First-principles data

LiCa2AlSe4 in I-4 was studied in DFT-PBEsol, where its Debye characteristic temperature from elastic data equals 145.0 K.
PtF3 in P321 was studied in PET-OMAD-S (machine-learned potential), where its volume equals 15.5 Å³/atom.
Within WC, CaAgTe2 in P4/mmm is found to have a volume of 27.5 Å³/atom.
Co2AgCu in Pmma was studied in DFT-HSE06, where its calculated band gap equals 0.00 eV.
Experimentally, C20H17ClN2O4 (P1) has a volume of 10.29 Å³/atom (296 K, diffraction). Within MACE-MPA-0+D3(BJ) (machine-learned potential), C20H17ClN2O4 in P1 (remark: doubtful: it relaxed to a cell whose proportions differ from the given one's by over 8%) is found to have a volume of 10.1 Å³/atom.
HfCoGe in Pnma (-1.2% biaxial strain in the (001) plane) was studied in DFT-r2SCAN, where its elastic strain energy equals 3.986 meV atom⁻¹ and its average in-plane stress (σxx + σyy)/2 (tensile > 0) equals -3.470 GPa.
WAs2 in I4/mcm (on the lattice of WSb2) was studied in DFT-PBEsol, where its DOS near EF (about ±0.2 eV) equals 0.726 states/eV per atom.
Within GW (G0W0@PBE), Bi2CuAgO4 in P-6m2 is found to have a calculated min. direct gap of 1.775 eV.
Within DFT-r2SCAN, Ba2MgMnO6 in Fm-3m is found to have a volume of 12.6 Å³/atom.
Rh3Ru5 in I-4m2 was studied in DFT-PBEsol, where its DOS near EF (about ±0.2 eV) equals 1.012 states/eV per atom.
K4HgP2 in R-3m (+1% biaxial strain in the (11-20) plane) was studied in DFT-r2SCAN, where its CBM effective mass equals 0.31 m_e.
MnAg3Se4 in I-42m (spins alternating (110) planes) was studied in DFT-r2SCAN, where its magnetic moment equals 0.00 Bohr magnetons per atom.
Within DFT-r2SCAN, SrLi2Pd in Cmcm is found to have a crystal density of 3.660 g/cm^3, an average nearest-neighbor distance ⟨dNN⟩ of 2.791 Å, a lattice constant a of 4.280 Å, a unit-cell edge length b of 10.96 Å, a c-axis length of 8.047 Å and a ⟨dNN⟩ (Li site, 6-fold coordination) of 2.799 Å.
Experiment gives ScB12 (Fm-3m) at ambient pressure a volume of 7.80 Å³/atom (diffraction). cubic ScB12 (at 3 GPa) was studied in DFT-r2SCAN, where its volume equals 7.7 Å³/atom.
TiNi6Al in Pmm2 (on the lattice of TiCu6Al) was studied in DFT-r2SCAN, where its DOS near EF (about ±0.2 eV) equals 0.978 states/eV per atom.
Ga4P3Bi in I-42m was studied in DFT-PBEsol, where its calculated band gap equals 0.46 eV.
Within rVV10+SOC, Ca2LiZn3Al4 in P-4m2 is found to have a calculated band gap of 0.00 eV.
Within SevenNet-0 (machine-learned potential), Ca2CoNi3 in C2/m is found to have a volume of 15.5 Å³/atom.
Within DFT-HSE06, SrCaNI in R3m is found to have a calculated min. direct gap of 3.200 eV, a modulus of rigidity (Hill average) of 29.70 GPa, a modulus of elasticity (Hill average) of 74.18 GPa, a total energy with respect to the R-3m structure of -0.25 meV atom⁻¹, a Hill-averaged Poisson ratio of 0.249 and a longitudinal wave velocity of the polycrystalline aggregate of 4.451 km/s.
Within DFT-PBEsol, NiCu6 in Fmmm is found to have a DOS near EF (about ±0.2 eV) of 0.425 states/eV per atom.
When unstrained BeO (P42/mnm) is measured, the volume is 6.97 Å³/atom (diffraction). Within DFT-PBEsol, BeO in P42/mnm (+0.5% biaxial strain in the (001) plane) is found to have a volume of 7.2 Å³/atom.
Within DFT-HSE06, Cd2Ru3O8 in C2/m is found to have a maximum atom-resolved spin moment of 1.363 μ_B.
Within DFT-r2SCAN, NaFeP in P4/nmm (at 1.5 GPa) is found to have a DOS near EF (about ±0.2 eV) of 0.366 states/eV per atom.
Within DFT (LDA), MoIrCo3Ni3 in P-4m2 is found to have a magnetic moment of 0.32 Bohr magnetons per atom.
Within TASK, SrIr2Si2 in I4/mmm (+1.5% uniaxial strain along [100]) is found to have a DOS near EF (about ±0.2 eV) of 0.221 states/eV per atom.
Within DFT-r2SCAN, CdIr2Ga2 in P4/mbm is found to have a calculated band gap of 0.00 eV.
Gd3AlO in P-4m2 (at 1.5 GPa) was studied in vdW-DF-cx+U, where its magnetic moment equals 0.00 Bohr magnetons per atom.
Within DFT-PBEsol, Ti3Nb4N7 in R-3m (at 3 GPa) is found to have a calculated band gap of 0.00 eV.
LaCoGa5 in P4/mmm was studied in DFT-r2SCAN, where its volume equals 18.5 Å³/atom.
MgCd3Se4 in C2/m (+1% uniaxial strain along [100]) was studied in CHGNet 0.3.0 (machine-learned potential), where its volume equals 23.5 Å³/atom.
IrRh6Cd in P4/mmm was studied in DFT-r2SCAN, where its single-crystal elastic constant C44 equals 140.6 GPa, its Hill-averaged Poisson ratio equals 0.281, its longitudinal wave velocity of the polycrystalline aggregate equals 5.589 km/s, its speed of sound (shear waves, polycrystal) equals 3.087 km/s and its Debye characteristic temperature from elastic data equals 421.1 K.
Within WC, PtCd4 in Ccce is found to have a DOS near EF (about ±0.2 eV) of 0.406 states/eV per atom.